Simulation summary

compound  space group  case  theory  remark  result  experiment
Cu2CoSiO5  C2/m, #12  -  r2SCAN+U  -  calculated band gap 1.84 eV  -
MgV4O10  P21  -  r2SCAN+U  -  enthalpy of formation -2.46 eV/atom  -
gugiaite (Ca2BeSi2O7)  -  -  DFT-r2SCAN  -  enthalpy of formation -3.24 eV/atom  -
GeMoO4  I41md  (112) surface  DFT-r2SCAN  -  surface energy per unit area 1.01 J/m²  -
Mn4Sb3As  P-6m2, #187  -  r2SCAN, at 300 K with vibrations  -  equilibrium volume at room temperature (r2SCAN + phonons) 21.05 Å³ per atom  -
C2H7NS  Cc, #9  -  DFT-HSE06  -  calculated band gap 4.86 eV  -
SbAsTeSe2  R3m, #160  -  DFT-HSE06  -  calculated min. direct gap 0.72 eV; calculated energy gap including spin-orbit interaction 0.47 eV  -
Sc3InS6  R3  -  HSE06, with r2SCAN's spin-orbit correction  -  calculated band gap E_g in the photovoltaic cell 2.37 eV  -
D022 titanium trialuminide  -  -  DFT-r2SCAN  -  magnetic moment 0.00 μ_B/atom  -
Fe8Al3  R-3m  -  DFT-r2SCAN  -  largest local moment 2.66 μ_B; J_s 1.70 T; magnitude of the spin polarisation P at the Fermi energy 52 %; lowest energy among non-FM spin configurations, referenced to FM 40 meV per magnetic atom  -
rock-salt magnesium monoxide  -  -  diffusion Monte Carlo on cohesion (with LDA's fixed nodes)  -  DMC atomization energy per atom 5.15 eV/atom  cohesive energy = 5.2 eV per atom (with the zero-point energy taken out)
Fe3B2  P4/mbm, #127  -  a learned potential, quasi-harmonic to first order, on a structure that the potential relaxed and DFT didn't  -  MLIP-predicted CLTE at room temperature, averaged over the three axes 6.7 ppm/°C; average linear CTE (300–1000 K, MLIP) 8.0 ppm/°C; MLIP-predicted mode-averaged Gruneisen parameter at room temperature 1.24; α_V K_T (300 K, ML potential) 4.56 MPa/K; α_a(300 K) from a machine-learned interatomic potential 6.9 ppm/°C; b-axis CTE at room temperature (ML potential) 6.9 ppm/°C  -
La2RuN3  Immm, #71  -  DFT-r2SCAN  -  magnetic moment 0.00 μ_B/atom  -
inverse Heusler Fe2CoGa  -  -  DFT-r2SCAN  -  G 58 GPa; E 157 GPa  -
Na2BaMg(PO4)2(0001) surface  P-3, #147  -  DFT-r2SCAN  may be polar  surface energy per unit area 2.19 J/m²  -
MgFeGaO4(001) surface  Imma, #74  -  r2SCAN+U  -  surface energy per unit area 1.35 J/m²  -